Computed values

Experimentally, unstrained Ag (phase not stated) has a band gap of 0 eV (a metal, no gap). Calculations on hcp Ag [P63/mmc] (+1% biaxial strain in the (11-20) plane) with HSEsol yield a calculated energy gap of 0.0 eV.

With optB88-vdW, we obtain for Hf₄NiSi [I422] an average DOS within approximately ±0.2 eV of the Fermi level of 1.103 states/eV per atom.

Calculations on MoSi [P213] with HSE06 hybrid DFT yield an average DOS within approximately ±0.2 eV of the Fermi level of 0.476 states/eV per atom.

With HSE06 hybrid DFT, we obtain for Cd₂Hg₂SeS₃ [C2] a formation energy per atom of -0.5 eV per atom.

Calculations on Ga₂NP [R3m] (-2% uniaxial strain along [1-100]) with DFT (PBEsol) (remark: doubtful) yield a ρ(300 K) of 39 micro-ohm cm.

Calculations on Zn2SSe [I-42d] (+0.5% biaxial strain in the (110) plane) with HSE06 hybrid DFT yield a length of lattice vector a of 5.567 angstrom, a c-axis lattice parameter of 11.17 angstrom, a volumetric mass density of 4.639 g/cm^3, an average nearest-neighbor distance of 2.387 angstrom, a smallest first-neighbour distance of zinc of 2.361 angstrom and a longest Zn–X distance (X = first-shell neighbor) of 2.469 angstrom.

With BEEF-vdW, we obtain for ordered Si₀.₅Ge₀.₅ [Fmmm] (at 1 GPa) a mean atomic volume of 23 Å^3/atom.

Calculations on Ru₂Rh [P6̄m2] with DFT-LDA (remark: doubtful: it includes the strain energy of another functional's geometry) yield a formation energy per atom of 0.0 eV per atom.

In experiments on MgTe (P63mc), the volume is 33.00 Å³/atom (diffraction). With r2SCAN meta-GGA, we obtain for MgTe [Fm3̄m] a mean atomic volume of 26 Å^3/atom.

With DFT (PBEsol), we obtain for PtPdNi₄ [F4̄3m] a bulk modulus K of 229 GPa.

Calculations on ordered V₃Sn₀.₅Ge₀.₅ [Pm3̄] with r2SCAN+D3(BJ) yield an average DOS within approximately ±0.4 eV of the Fermi level of 1.231 states/eV per atom and an energy relative to the composition-weighted average of V₃Sn and V₃Ge in their Pm3̄n forms of 21.28 meV/atom.

Calculations on CaZn3O4 [P-4m2] with PBEsol on HSE06 bands + spin-orbit coupling yield a mean mobility of electrons over crystal directions at 300 K of 175.1 cm²/(V s), a 300 K electron mobility parallel to the basal plane of 176.9 cm²/(V s) and a c-axis electron mobility at 300 K of 171.4 cm²/(V s).

With optB88-vdW, we obtain for Li₂Ta₂SeS₃ [P3m1] (-0.75% uniaxial strain along [1-100]) a calculated lowest direct bandgap of 1.384 eV.

With SCAN, we obtain for ZrVSi [P4/nmm] (on the lattice of NbVSi) an average DOS within approximately ±0.2 eV of the Fermi level of 0.430 states/eV per atom.

With r2SCAN+D4, we obtain for Au₃AsTe₄ [I4̄2m] (+2.25% biaxial strain in the (001) plane, other dimensions held) an average DOS within approximately ±0.2 eV of the Fermi level of 0.450 states/eV per atom, an E_strained − E_unstrained of 11.33 meV/atom and an avg. in-plane stress (+ = tension) of 2.527 GPa.

Calculations on Sr2BaIn [P4mm] with DFT (PBEsol) yield a bulk modulus K of 17 GPa.